DFT results

According to r²SCAN, B11 TiCu ((100)-plane biaxial strain: +2.4%, cell clamped out of plane) has a frequency of the lowest Γ-point optical mode (negative values denote imaginary frequencies) of 165.3 cm^-1.

According to GGA-PBEsol, MgAl₂Se₄ (magnesium aluminum selenide) (I4̄2m) has a frequency of the lowest Γ-point optical mode (negative values denote imaginary frequencies) of 85.44 cm^-1, a direction-averaged optical dielectric constant of 5.754, a lattice thermal conductivity at 300 K, averaged over x, y and z of 9.592 W/m·K, a κ_L perpendicular to c at 300 K of 11.80 W/m·K, a lattice thermal conductivity parallel to c (300 K) of 5.170 W/m·K and an average lattice thermal conductivity of the isotopically pure crystal at 300 K of 10.03 W/m·K.

At the MACE-MPA-0 (machine-learned potential) level, Ag₂PbBr₄ (silver lead bromide) (C2/m) ((010)-plane biaxial strain: +1.5%, cell clamped out of plane) shows a frequency of the lowest Γ-point optical mode (negative values denote imaginary frequencies) of 19.47 cm^-1.

According to GGA-PBEsol, ordered Cd₀.₂Mg₀.₈S₀.₈Se₀.₂ (I4̄m2) has a frequency of the lowest Γ-point optical mode (negative values denote imaginary frequencies) of 50.34 cm^-1, a direction-averaged optical dielectric constant of 4.624, a mean long-wavelength refractive index of 2.150 and an optical birefringence (extraordinary minus ordinary) of -0.011.

According to r²SCAN, KBiZr2O6 (P4mm) (on the lattice of KBiTi2O6) has a frequency of the lowest Γ-point optical mode (negative values denote imaginary frequencies) of -74.64 cm^-1.

According to HSE06+D3(BJ), NbS2 (P63/mmc) has a frequency of the lowest Γ-point optical mode (negative values denote imaginary frequencies) of 33.93 cm^-1.

At the PET-OMAD-S (machine-learned potential) level, HgZn3S2Se2 (Amm2) shows a frequency of the lowest Γ-point optical mode (negative values denote imaginary frequencies) of 26.24 cm^-1, a lattice thermal conductivity at 300 K, averaged over x, y and z of 2.759 W/m·K and an average lattice thermal conductivity of the isotopically pure crystal at 300 K of 2.844 W/m·K.

At the r²SCAN level, calcium pyrotantalate (Fd3̄m) (-3% uniaxial deformation along [111]) shows a frequency of the lowest Γ-point optical mode (negative values denote imaginary frequencies) of 37.03 cm^-1, a direction-averaged optical dielectric constant of 4.495, a mean long-wavelength refractive index of 2.120 and an optical birefringence (extraordinary minus ordinary) of -0.019.

At the HSE level, the W-Nb-Al compound WNbAl₁₀ (P312) shows a frequency of the lowest Γ-point optical mode (negative values denote imaginary frequencies) of 130.5 cm^-1.

According to PET-MAD-S 1.6 (machine-learned potential), Ta2Sn (I4/mmm) has a frequency of the lowest Γ-point optical mode (negative values denote imaginary frequencies) of 122.7 cm^-1.

According to HSE, the Mg-Ag-Sn compound Mg₆AgSn (P4/mmm) has a frequency of the lowest Γ-point optical mode (negative values denote imaginary frequencies) of 63.52 cm^-1.

At the GGA-PBEsol level, SnSi₂CGe₂ (I4̄m2) shows a frequency of the lowest Γ-point optical mode (negative values denote imaginary frequencies) of 41.73 cm^-1.

According to r²SCAN, Ga₂SiTe (I4̄2d) (+1% uniaxial deformation along [001]) has a frequency of the lowest Γ-point optical mode (negative values denote imaginary frequencies) of 65.38 cm^-1, a direction-averaged optical dielectric constant of 12.33 and a mean long-wavelength refractive index of 3.511.

According to GGA-PBEsol, chalcopyrite CdSnAs2 (I-42d) (-0.8% biaxial strain in the (110) plane) has a frequency of the lowest Γ-point optical mode (negative values denote imaginary frequencies) of 38.48 cm^-1.

According to GGA-PBEsol, LaCo2B2 (I4/mmm) (-3% biaxial strain in the (001) plane, other dimensions held) has a frequency of the lowest Γ-point optical mode (negative values denote imaginary frequencies) of 140.2 cm^-1, a basal-plane resistivity due to electron-phonon scattering at 300 K of 21.16 μΩ-cm, a c-axis resistivity due to electron-phonon scattering at 300 K of 12.32 μΩ-cm, an electron-phonon mass enhancement parameter λ of 0.303 and a mean free path l_e of conduction electrons at 300 K of 7.923 nm. Experimentally, unstrained LaCo2B2 (I4/mmm) has a resistivity of 70 μΩ cm (polycrystal, 300 K, DC four-probe).

According to r²SCAN, ZnAl2SeTe3 (P1) (-0.75% uniaxial strain along [001]) has a frequency of the lowest Γ-point optical mode (negative values denote imaginary frequencies) of 66.09 cm^-1, a direction-averaged optical dielectric constant of 6.905 and a mean long-wavelength refractive index of 2.628.

According to GGA-PBEsol, LuScCu2O4 (P-3m1) has a frequency of the lowest Γ-point optical mode (negative values denote imaginary frequencies) of 37.93 cm^-1, a direction-averaged optical dielectric constant of 5.695, a mean long-wavelength refractive index of 2.386 and an optical birefringence (extraordinary minus ordinary) of -0.162.

According to MACE-MPA-0 (machine-learned potential), MgMnP (P4/nmm) has a frequency of the lowest Γ-point optical mode (negative values denote imaginary frequencies) of 164.3 cm^-1.

At the r²SCAN level, Ag₃NbS₄ (silver niobium sulfide) (I4̄3m) shows a frequency of the lowest Γ-point optical mode (negative values denote imaginary frequencies) of 23.62 cm^-1, a direction-averaged optical dielectric constant of 9.620, a mean long-wavelength refractive index of 3.102 and an optical birefringence (extraordinary minus ordinary) of 0.000.

At the rVV10 level, TaWSe₂Te₂ (P6̄m2) shows a frequency of the lowest Γ-point optical mode (negative values denote imaginary frequencies) of 19.53 cm^-1.

At the HSE06+D3 level, YHBrI (P6₃mc) shows a frequency of the lowest Γ-point optical mode (negative values denote imaginary frequencies) of 11.20 cm^-1.

At the r²SCAN level, Ti₂As (titanium arsenide) (P4/nmm) (same cell size and shape as Sc₂As) shows a frequency of the lowest Γ-point optical mode (negative values denote imaginary frequencies) of -105.7 cm^-1.

According to r²SCAN, CdB₂SiO₆ (R3̄) has a frequency of the lowest Γ-point optical mode (negative values denote imaginary frequencies) of 152.2 cm^-1, a direction-averaged optical dielectric constant of 3.257, a mean long-wavelength refractive index of 1.805 and an optical birefringence (extraordinary minus ordinary) of -0.085.

According to HSEsol, the Cd-La-Y compound Cd₄LaY (F4̄3m) (same cell size and shape as Mg₄LaY) has a frequency of the lowest Γ-point optical mode (negative values denote imaginary frequencies) of 54.84 cm^-1.

According to GGA-PBEsol, ordered In₀.₃₇₅Ga₀.₆₂₅Sb (R3m) has a frequency of the lowest Γ-point optical mode (negative values denote imaginary frequencies) of 20.28 cm^-1, a lattice thermal conductivity at 300 K, averaged over x, y and z of 9.486 W/m·K, a κ_L perpendicular to c at 300 K of 10.19 W/m·K, a lattice thermal conductivity parallel to c (300 K) of 8.069 W/m·K and an average lattice thermal conductivity of the isotopically pure crystal at 300 K of 9.583 W/m·K.

At the GGA-PBEsol level, SrScCuTe₃ (strontium scandium copper telluride) (P2₁/m) shows a frequency of the lowest Γ-point optical mode (negative values denote imaginary frequencies) of 35.04 cm^-1.

At the GGA-PBEsol level, wurtzite zinc telluride ((112̄0) biaxial strain, ε = +3%) shows a frequency of the lowest Γ-point optical mode (negative values denote imaginary frequencies) of 42.48 cm^-1.

According to r²SCAN, K2CdSnS4 (C2) (-0.8% uniaxial strain along [010]) has a frequency of the lowest Γ-point optical mode (negative values denote imaginary frequencies) of 62.26 cm^-1, a direction-averaged optical dielectric constant of 4.212 and a mean long-wavelength refractive index of 2.052.

At the r²SCAN level, primitive-mixed CuAu copper zinc tin sulfide shows a frequency of the lowest Γ-point optical mode (negative values denote imaginary frequencies) of 69.47 cm^-1, a lattice thermal conductivity at 300 K, averaged over x, y and z of 10.02 W/m·K, a κ_L perpendicular to c at 300 K of 10.29 W/m·K, a lattice thermal conductivity parallel to c (300 K) of 9.473 W/m·K and an average lattice thermal conductivity of the isotopically pure crystal at 300 K of 10.16 W/m·K. When Cu2ZnSnS4 (I-4) is measured, the thermal conductivity is 4.72 W/(m K) (300 K) and the thermal conductivity is 5.1 W/(m K) (single crystal, 295 K, 3-omega method).

At the GGA-PBEsol level, Cu₂HgSiSe₂Te₂ (C2) (remark: doubtful: differences from other cells or methods may come from unequal k-meshes, smearings or other settings) shows a frequency of the lowest Γ-point optical mode (negative values denote imaginary frequencies) of 34.68 cm^-1.

At the GGA-PBEsol level, WIn₂AsO₈ (Cmmm) (same cell size and shape as WIn₂SbO₈) shows a frequency of the lowest Γ-point optical mode (negative values denote imaginary frequencies) of -183.5 cm^-1.

At the GGA-PBEsol level, MgCu4Sn (F-43m) (-1% biaxial strain in the (001) plane) shows a frequency of the lowest Γ-point optical mode (negative values denote imaginary frequencies) of 73.71 cm^-1.